Simulation summary

## Zn6STe5 (P3m1)
DFT-r2SCAN results
calculated direct gap Eg,dir: 0.982 eV

## lead selenide (PbSe2) (Pnma)
LAK results
calculated direct gap Eg,dir: 0.452 eV

## Rb2CaBr2I2 (I4/mmm)
DD-r²SCANH results
calculated direct gap Eg,dir: 6.417 eV

## LuSeO3F (P-1), (001)-plane biaxial strain: -1.5%
DFT-HSE06 results
calculated direct gap Eg,dir: 5.667 eV

## ordered Ga0.625Al0.375Te0.375Se0.625 (P3m1)
HSE06+D3(BJ) results
calculated direct gap Eg,dir: 1.347 eV

## C2H6Br5SeTa (Cmc21), at 4 GPa
HSE06+D3(BJ) results
calculated direct gap Eg,dir: 2.647 eV

## C7H3F2P (P21/m)
HSE06+D3(BJ) results
calculated direct gap Eg,dir: 3.645 eV

## Cd2ZnSe2Te (I-4m2)
B1WC results
calculated direct gap Eg,dir: 1.394 eV

## SiO2 (P212121)
TPSSh results
calculated direct gap Eg,dir: 7.084 eV
expt.: SiO2 (P42/mnm): optical gap = 8.75 eV (single crystal, 290 K, optical absorption threshold)

## MgZnSc4Se8 (F-43m)
DFT-PBEsol results
calculated direct gap Eg,dir: 0.430 eV

## ZnAl2SnN4 (Pm), +1% biaxial strain in the (001) plane
HSE06@PBE results
calculated direct gap Eg,dir: 2.142 eV

## GaAl6Sb4As3 (R3m), (0001)-plane biaxial strain: +1.5%
DFT-HSE06 results
calculated direct gap Eg,dir: 0.935 eV
strain energy per atom: 5.192 meV atom⁻¹
average in-plane stress (tensile positive): 1.986 GPa